Simulation summary

r2SCANh gives WN2 (P6_422, #181) a cell volume per atom of 20.6 Å^3/atom. In the lab, WN2 (R-3m) shows a volume of 13.18 Å³/atom (diffraction). r2SCAN+rVV10 gives Cr2Ge3O12 (P2_1/c, #14) a cell volume per atom of 9.6 Å^3/atom. r²SCAN predicts that BaZnO2 (P3121) has a cell volume per atom of 16.8 Å^3/atom. In the lab, it shows a volume of 16.84 Å³/atom (diffraction). r2SCAN+rVV10 predicts that Cs2Ag3Cu3Ge8Si6S24 (R3, #146) has a cell volume per atom of 21.7 Å^3/atom. r2SCAN+rVV10 gives TlAlS2 (C2/c) a cell volume per atom of 24.5 Å^3/atom. r²SCAN predicts that Ta5P4 (I4/m, #87) has a cell volume per atom of 17.4 Å^3/atom. r²SCAN gives LiHg2GaS4 (Pmn2_1, #31) a cell volume per atom of 22.9 Å^3/atom. rev-vdW-DF2 predicts that Rh9(NH3)2(AsS)9 (P21) has a cell volume per atom of 14.4 Å^3/atom. r²SCAN predicts that Rh2FeGa (P2_1, #4) has a cell volume per atom of 13.8 Å^3/atom. r²SCAN predicts that Ta3WNi2N (P4mm, #99) has a cell volume per atom of 13.6 Å^3/atom. r²SCAN predicts that LaV3O9 (C2221) has a cell volume per atom of 16.2 Å^3/atom. r²SCAN gives MgSe (P6_3/mmc, #194) a cell volume per atom of 24.5 Å^3/atom. r²SCAN predicts that MgZrAs2 (I4_1/amd, #141) has a cell volume per atom of 20.8 Å^3/atom. r2SCAN+rVV10 predicts that Li2AgI3 (Cmc2_1, #36) has a cell volume per atom of 32.8 Å^3/atom. r²SCAN gives Cs3CuMgSF4 (P2_1/m, #11) a cell volume per atom of 26.9 Å^3/atom. r²SCAN predicts that Ag2Au3Sc5O10 (Cmcm, #63) has a cell volume per atom of 13.8 Å^3/atom. r2SCAN+rVV10 gives Sr2GeO4 (I4/mmm, #139) a cell volume per atom of 12.9 Å^3/atom. PBEsol predicts that Sr3SiO5 (Pa-3, #205) has a cell volume per atom of 14.5 Å^3/atom. As measured, Sr3SiO5 (P4/ncc) has a volume of 14.45 Å³/atom (diffraction). r2SCAN+rVV10 predicts that (As4S4)(S8)4 (C222, #21) has a cell volume per atom of 26.9 Å^3/atom. r²SCAN gives Sr11CaGdBi11Cu12S36 (Pm, #6) a cell volume per atom of 22.6 Å^3/atom. r2SCAN+rVV10 predicts that NaTh2Ga2Ge2N2 (R-3m, #166) has a cell volume per atom of 20.4 Å^3/atom. r²SCAN predicts that Ca3PoO6 (R-3, #148) has a cell volume per atom of 14.9 Å^3/atom. r2SCANh gives PbLu15W7TcO48 (P1, #1) a cell volume per atom of 12.0 Å^3/atom. r²SCAN predicts that YZr3N4 (R-3m, #166) has a cell volume per atom of 12.6 Å^3/atom. HSE06 predicts that MgBeSi2P4 (Pc) has a cell volume per atom of 18.7 Å^3/atom. r²SCAN predicts that double perovskite Ba2NiWO6 has a cell volume per atom of 13.1 Å^3/atom. As measured, it has a volume of 13.12 Å³/atom (diffraction). r²SCAN predicts that PdSn2 (Cmce, #64) has a cell volume per atom of 21.8 Å^3/atom. In experiments on PdSn2 (I41/acd), the volume is 21.37 Å³/atom (diffraction). r2SCANh predicts that Mg23Cd7AuGaO32 (Cm) has a cell volume per atom of 12.8 Å^3/atom. r²SCAN gives Y2Zn16Al (R3m, #160) a cell volume per atom of 15.5 Å^3/atom. r²SCAN predicts that Nb2InN (P63/mmc) has a cell volume per atom of 15.6 Å^3/atom. r2SCAN+rVV10 predicts that half-Heusler LiMgSb (F-43m, #216) has a cell volume per atom of 23.9 Å^3/atom. r²SCAN gives Ba2V2O7 (P-1) a cell volume per atom of 16.4 Å^3/atom.